| crystal | space group | system | method | result | observed |
|---|---|---|---|---|---|
| Ca3GeSe4 | Pmmm, orthorhombic | - | r2SCAN | volume 25 Å³/atom | - |
| Be5Au | F-43m, cubic | - | CHGNet 0.3.0 (machine-learned potential) | volume 10 Å³/atom | volume = 9.44 Å³/atom (diffraction) |
| double perovskite Ba2FeWO6 | Fm-3m, cubic | - | PBEsol | elastic constant C44 87.70 GPa; largest spin moment on one atom 3.651 μB; Poisson's ratio (Hill average) 0.290; longitudinal speed of sound in a polycrystal 5.690 km/s; transverse speed of sound in a polycrystal 3.092 km/s; elastic Debye temperature 436.4 K | Ba2FeWO6 (I4/m): ordered moment = 3.49 μB (for Fe, 10 K, neutron powder diffraction) |
| Zn3Mn4O6F6 | I-43m, cubic | - | PBE+U | net moment 0.8 μB/atom | - |
| BaSb2 | P21/m | +1.5% biaxial strain in the (001) plane | LDA | density of states within about 0.2 eV of the Fermi level 0.186 states/eV per atom; energy relative to the unstrained cell 2.534 meV/atom; mean in-plane stress, positive in tension 0.875 GPa | - |
| Pb3GeSn2 | P3m1, trigonal | - | PBE | energy of formation 0.2 eV/atom | - |
| FeTeSe | Pmn21 | - | PBE | lattice constant a 3.759 Å; lattice constant b 5.022 Å; lattice constant c 6.028 Å; density 7.659 g/cm³; mean distance to the nearest neighbour 2.452 Å; shortest distance from Se to its first shell of neighbours 2.424 Å | - |
| Cu3GaN | Pm-3m, cubic | - | PET-OMAD-S (machine-learned potential) | longitudinal speed of sound in a polycrystal 4.659 km/s; transverse speed of sound in a polycrystal 1.885 km/s; elastic Debye temperature 277.4 K | - |
| LiPd4AgAl2 | R-3m | - | PBEsol | energy of formation -0.7 eV/atom | - |
| Mg3Zn2O5 | C2/m, monoclinic | -1.6% biaxial strain in the (001) plane | rigid-ion Morse (force field) | volume 9 Å³/atom | - |
| MoNbS4 | - | freestanding sheet, on the lattice of MoVS4 | PBE | work function 6.0 eV | - |
| YAl4BN6 | P3m1, trigonal | - | PBEsol | density 3.744 g/cm³; mean distance to the nearest neighbour 1.841 Å; lattice constant a 3.136 Å; lattice constant c 15.19 Å; mean distance from the Al site to its 4 nearest neighbours 1.897 Å | - |